Simulation summary

Task: estimate the r²SCAN result for BaCo2B2O6 (I4/mcm).
Answer: largest spin moment on one atom 2.680 μB

Q: What does PBEsol give for PbCo2CO (Fmmm) (remark: doubtful: it includes the strain energy of another functional's geometry)?
A: The energy of formation is 0.10 eV per atom.

Q: What does PBEsol give for the lanthanum palladium cobalt silicide La2PdCoSi4 (Amm2)?
A: The volume is 18.4 Å³ per atom.

Task: estimate the PBEsol result for CoNi2RhAl4 (Pmmm).
Answer: volume 12.1 Å³ per atom

Task: estimate the LDA result for Ca3Ag3SbPAs (P-6) (remark: doubtful: it includes the strain energy of another functional's geometry).
Answer: energy of formation -0.81 eV per atom

Task: estimate the PBEsol result for AuCu4 intermetallic (R-3m).
Answer: density 11.67 g/cm³, mean distance to the nearest neighbour 2.529 Å, lattice constant a 2.672 Å, lattice constant c 31.16 Å and mean distance from the Cu site to its 12 nearest neighbours 2.613 Å

Q: What does PBE give for FeB-type TiSi (Pnma) (-2.25% biaxial strain in the (001) plane, other dimensions held)?
A: The density of states within about 0.2 eV of the Fermi level is 0.305 states/eV per atom, the energy relative to the unstrained cell is 18.47 meV/atom and the mean in-plane stress, positive in tension is -8.917 GPa.

Q: What does GFN1-xTB (tight binding) give for GeBi4Te7 (P-3m1) (+4.5% shear strain between [1-100] and [0001])?
A: The energy relative to the unstrained cell is 7.853 meV/atom and the shear stress is 2.056 GPa.

Task: estimate the PBEsol result for a nanosheet of stannic sulfide (SnS2) (+4.5% biaxial strain in its plane).
Answer: ionization potential 6.98 eV

Q: What does PBEsol give for the manganese zinc oxide MnZnO3 (R32)?
A: The net moment is 0.00 μB per atom.

Task: estimate the PET-OMAD-S (machine-learned potential) result for Hf3ZrMo8 intermetallic (R3m).
Answer: volume 17.6 Å³ per atom

Q: What does PBE give for Ge5SiC2 (R3m) (+2% biaxial strain in the (0001) plane)?
A: The volume is 18.1 Å³ per atom.

Task: estimate the PBE result for vanadium aluminium carbide MAX phase (-2% biaxial strain in the (0001) plane).
Answer: volume 11.7 Å³ per atom

As measured, Sr3As4 (Fdd2) has a volume of 28.30 Å³/atom (diffraction).
Q: What does MACE-MPA-0 (machine-learned potential) give for the strontium arsenide Sr3As4 (Fdd2)?
A: The volume is 28.8 Å³ per atom.

Experimentally, Ge3N4 (P63/m) has a = 8.028, c = 3.077 Å (β). Experimentally, Ge3N4 (hexagonal) has a density of 5.25 g/cm³ (powder, 298 K).
Task: estimate the PBEsol result for beta-Ge3N4 (P63/m).
Answer: lattice constant a 8.051 Å, lattice constant c 3.082 Å, density 5.258 g/cm³ and mean distance to the nearest neighbour 1.836 Å

Task: estimate the PET-MAD-S 1.6 (machine-learned potential) result for zirconium disulphide (ZrS2) (Fm-3m).
Answer: energy relative to the P21/c structure 244.7 meV/atom

Q: What does rVV10 give for In2BAl2N5 (R3m)?
A: The volume is 12.0 Å³ per atom.

Q: What does PBE give for CoNi3Sn4 intermetallic (R3)?
A: The density is 9.033 g/cm³, the mean distance to the nearest neighbour is 2.650 Å, the lattice constant a is 7.169 Å, the lattice constant c is 8.794 Å and the mean distance from the Sn site to its 13 nearest neighbours is 2.915 Å.

Q: What does PBE give for Ge5As3 (P4/mmm) (P4/mmm order with 58% unlike pairs)?
A: The energy of formation is 0.16 eV per atom.

Q: What does PBE give for BeLa2As2Te (P-6m2)?
A: The volume is 34.2 Å³ per atom.

Task: estimate the PET-OMat-S (machine-learned potential) result for TaRuNiCo intermetallic (Pmmm).
Answer: lowest optical phonon at the zone centre (negative if imaginary) 138.8 cm⁻¹

Q: What does PBE give for the lutetium iron chromium oxide LuFeCrO4 (R3m) (+2.4% uniaxial strain along [0001])?
A: The mean transverse strain is -0.666 %.

Task: estimate the LAK result for ruthenium oxide (RuO2) (I41/amd).
Answer: density of states within about 0.2 eV of the Fermi level 0.548 states/eV per atom

Q: What does revPBE give for MgPb intermetallic (Pmma) (+3% biaxial strain in the (001) plane)?
A: The volume is 27.9 Å³ per atom.

Task: estimate the MACE-MPA-0 (machine-learned potential) result for 1H-CaAlSi.
Answer: lowest optical phonon at the zone centre (negative if imaginary) 82.13 cm⁻¹

Q: What does PBE give for TiW2 intermetallic (Cmmm)?
A: The density of states within about 0.2 eV of the Fermi level is 0.983 states/eV per atom.

Task: estimate the LAK result for the potassium tungsten silver bromide K2WAgBr6 (Fm-3m) (at 4 GPa).
Answer: calculated band gap 0.00 eV

Task: estimate the MACE-MPA-0 (machine-learned potential) result for cubic antiperovskite Ca3NSb.
Answer: lowest optical phonon at the zone centre (negative if imaginary) 112.9 cm⁻¹

Q: What does LDA give for Fe2Co2Pd3 intermetallic (I4mm)?
A: The net moment is 1.45 μB per atom.

Q: What does SevenNet-0 (machine-learned potential) give for Pt2Ni2GeSi3 (Pm)?
A: The volume is 14.2 Å³ per atom.

Task: estimate the PET-OMat-S+D3(BJ) (machine-learned potential) result for the barium beryllium sulfide BaBeS2 (P3m1).
Answer: elastic constant C11 33.43 GPa, elastic constant C12 31.45 GPa, elastic constant C13 32.40 GPa, elastic constant C33 134.8 GPa and elastic constant C44 -62.11 GPa

Task: estimate the r²SCAN result for Ta2O5 (Cmmm) (-1.5% uniaxial strain along [100]) (remark: doubtful).
Answer: mean electron mass 0.44 electron masses